Simulation summary

Dion–Jacobson Nb₃Ba₂CsO₁₀, neutral barium vacancy (V_Ba), 32-atom supercell, referenced to the pure elements; MACE-MPA-0 (machine-learned potential); E_form 7.59 eV
SnCuCoSc (No. 216), neutral copper vacancy (V_Cu), cell size N_atoms = 32; r2SCAN; average displacement of first-nearest-neighbor atoms away from the defect site -0.099 angstrom; maximum host-atom displacement Δr_max 0.163 angstrom
ordered Cd₀.₇₅Zn₀.₂₅O (No. 31), mercury at the zinc position (Hg_Zn), 1 of 4 replaced; PBEsol; substitutional energy 2.58 eV
CsCl-type RuHf (110), film thickness 4.5 Å; r2SCAN (remark: doubtful); work function Φ 4.22 eV
TiPt4Ni3Si8 (Pm), neutral Ti-on-Ni antisite (site 2 of 3), 32-atom cell, from the pure elements; r2SCAN; E_form 0.02 eV
CdPb₂Te₃ (No. 164); HSE06; E_f -0.44 eV/atom
Sr2Ag2ZrSe2S3 (C2/m); SevenNet-0+D3(BJ) (machine-learned potential); V/N 22.9 Å^3/atom
epsilon-gallium(II) selenide, magnesium at the selenium position (Mg_Se) (site 2 of 2), 1 of 16 replaced; PBEsol; calculated largest eigenvalue gap in the neighborhood of the Fermi level 0.281 eV; calculated E_gap (HOMO-LUMO) 0.000 eV [experiment: undoped GaSe (P-6m2): band gap = 2.03 eV (300 K, quoted from Bube 1960)]
IrV₂Ti (110) (No. 216), film thickness 4.3 Å; HSE06 (remark: doubtful: it includes the strain energy of another functional's geometry); surface energy per unit area 2.65 J/m²
NiPtIr₂La₆ (No. 146), neutral iridium vacancy (V_Ir) (next to 6 La and 1 Ni), 30-atom supercell, referenced to the pure elements; r2SCAN; E_form 1.88 eV
Bi₃In₃Se₈ (No. 166), antimony at the bismuth position (Sb_Bi), 1 of 6 replaced; r2SCAN; DOS within ~0.4 eV of EF 0.244 states/eV per atom
ordered In₀.₁₂₅Ga₀.₈₇₅Te₀.₁₂₅Se₀.₈₇₅ (No. 156); rVV10; a-axis lattice constant 3.924 angstrom; length of lattice vector c 32.34 angstrom
Zr3Ir4 (R-3), Zn substituting for Ir (14-fold site), 1 in 16; MACE-MPA-0 (machine-learned potential); substitutional energy -0.36 eV
VTa₂O₆ (112̄0) (No. 162), film thickness 10.3 Å; HSE06; largest local spin magnetic moment μ_spin 2.625 μB
ordered Ba₀.₅Sr₀.₅ZnSi₀.₅Sn₀.₅ (112̄0) (No. 156), film thickness 6.7 Å; r2SCAN; work function Φ 3.48 eV
Cs3HSe2O8 (C2/m), P substituting for O (site 2 of 3), 12.5% P; mBJ; net μ_spin per cell 1 μB; largest local spin magnetic moment μ_spin 0.442 μB